First-principles data

Task: estimate the MACE-MPA-0+D3(BJ) (machine-learned potential) result for the (11-20) surface of In3Ga2P2As3 (space group R3m) (8.4 Å film).
Answer: E_surf 0.67 J/m2

Q: What does LDA give for the (100) surface plane of ordered Hf0.5Zr0.5As2 (space group Pmn21) (5.5 Å thick film)?
A: The mean NN distance is 2.660 Å, the height difference between the highest and lowest nuclei in the film is 4.155 Å and the shortest interatomic distance is 2.599 Å.

Q: What does LDA give for As3 Cl3 Pb2 Sr2 (space group Cm) (remark: doubtful: it includes the strain energy of another functional's geometry)?
A: The E_f is -1.13 eV/atom.

Task: estimate the PBE0@PBE result for a two-dimensional structure of S2 W1 (space group P63/mmc) (layer count 2).
Answer: ionization potential (IP) 5.86 eV
In the lab, S2 W1 (R3m) shows an ionisation energy of 5.74 eV (film, 1 layer).